Simulation summary

[HSE06@PBE] Cs2AgAsI6 (Fm-3m, No. 225), at a pressure of 2 GPa: theoretical smallest direct gap = 1.777 eV
[PBEsol] Pb2ZrSnO6 (Pmm2): theoretical smallest direct gap = 2.405 eV
[PW91] zinc metastannate (R3c, No. 161), biaxial ε_∥ = -1.2%, (0001) plane: theoretical smallest direct gap = 1.134 eV [measured: unstrained ZnSnO3 (R3c): band gap 3.4 eV]
[vdW-DF-cx] monoclinic hafnia (P21/c, No. 14), biaxial ε_∥ = -1.5%, (001) plane: theoretical smallest direct gap = 4.144 eV [measured: unstrained HfO2 (monoclinic, P21/c): smallest direct gap 5.61 eV (powder, 300 K, diffuse reflectance)]
[PBEsol] BaPbSn2O6 (P4/mmm, No. 123), at a pressure of 5 GPa: theoretical smallest direct gap = 2.186 eV
[r²SCAN] Pb2SnTiO6 (Pmm2, No. 25): theoretical smallest direct gap = 2.386 eV
[HSE06@PBE] indium(III) fluoride (Pm-3m, No. 221), biaxial ε_∥ = -1.2%, (001) plane: theoretical smallest direct gap = 6.926 eV [measured: unstrained InF3 (R-3c): band gap 8.2 eV]
[PBE+SOC] zinc telluride: theoretical smallest direct gap = 1.045 eV [measured: band gap 2.39 eV (2 K)]
[HSE06@PBE] MgCd2Zn3O6 (C222, No. 21), biaxial ε_∥ = -0.5%, (010) plane: theoretical smallest direct gap = 2.019 eV
[PBE0] InB3P4 (P-43m, No. 215), in the GaB3P4 lattice: theoretical smallest direct gap = 1.158 eV
[rSCAN] barium acetylide (I4/mmm, No. 139), in the SrC2 lattice: theoretical smallest direct gap = 1.966 eV
[LDA] ordered AlP0.5Sb0.5 (P3m1, No. 156), at a pressure of 3 GPa: theoretical smallest direct gap = 0.341 eV
[LDA] Sn3SSe5 (P3m1, No. 156), uniaxial strain ∥ [0001]: -4.5% (remark: doubtful: the gap is so narrow that the bands may be crossed or inverted): theoretical smallest direct gap = 0.356 eV [measured: unstrained Sn3SSe5 (alloy, P-3m1): optical gap 1.41 eV (300 K, piezoreflectance)]
[HSE06] GeSi5 (P2/m): theoretical smallest direct gap = 1.281 eV
[rSCAN] HfWO5 (Pm): theoretical smallest direct gap = 0.993 eV
[HSE06] Al2PAs (P3m1): theoretical smallest direct gap = 2.615 eV
[HSE06@PBE] InGa2AlSb4 (Cm): theoretical smallest direct gap = 0.797 eV
[PBE] Li2SrNb2O7 (Cmcm), +1.5% biaxial strain in the (001) plane: theoretical smallest direct gap = 1.805 eV
[GW (G₀W₀@LDA)] wurtzite gallium(III) arsenide (P63mc, No. 186): theoretical smallest direct gap = 0.948 eV [measured: GaAs (zincblende, F-43m): band gap 1.43 eV]
[WC] anatase-type zirconium dioxide: theoretical smallest direct gap = 4.165 eV [measured: ZrO2 (monoclinic, P21/c): smallest direct gap 5.3 eV (electron energy loss spectroscopy)]
[PBE] NaFeSn2O6 (C2/c), spins alternating (001) planes: theoretical smallest direct gap = 1.233 eV
[GLLB-SC] Zn2SSe (R3m): theoretical smallest direct gap = 2.691 eV
[PBE] Ti2SiN4 (Cc, No. 9) (remark: doubtful: it relaxed to a cell whose proportions differ from the given one's by over 8%): theoretical smallest direct gap = 1.328 eV
[PBEsol] Ga2AlAs3 (Imm2), -1% biaxial strain in the (001) plane: theoretical smallest direct gap = 0.934 eV